Calculated properties

r2SCAN meta-GGA predicts that monoclinic Ag4V2O7 [No. 5] has a volume of 13.8 Å³/atom.
r2SCAN meta-GGA gives rhombohedral Pd8InB [No. 148] a volume of 14.7 Å³/atom.
r2SCAN meta-GGA predicts that orthorhombic NbGaSi [No. 43] has a volume of 15.5 Å³/atom.
r2SCAN+U predicts that orthorhombic MnF2 [No. 29] has a volume of 11.8 Å³/atom. When MnF2 (P42/mnm) is measured, the volume is 13.10 Å³/atom (diffraction).
r2SCAN meta-GGA predicts that Sc2TiN3 [C2/m] has a volume of 10.6 Å³/atom.
r2SCANh gives monoclinic TlCuZn10S12 [No. 8] a volume of 20.0 Å³/atom.
GGA-PBEsol gives KBiS2 [C2/c] a volume of 28.7 Å³/atom. As measured, KBiS2 (R-3m) has a volume of 27.18 Å³/atom (293 K, diffraction).
r2SCAN meta-GGA predicts that tetragonal Gd2CrSiO8 [No. 82] has a volume of 11.7 Å³/atom.
r2SCAN meta-GGA gives CsRhPtGe2 [I-4m2] a volume of 25.2 Å³/atom.
r2SCAN meta-GGA gives cubic Na4Pt7Ga6 [No. 229] a volume of 16.8 Å³/atom.
r2SCAN meta-GGA predicts that tetragonal Sc2Rh3Cd2 [No. 139] has a volume of 17.1 Å³/atom.
r2SCAN meta-GGA gives monoclinic NaHoP4O12 [No. 14] a volume of 12.5 Å³/atom.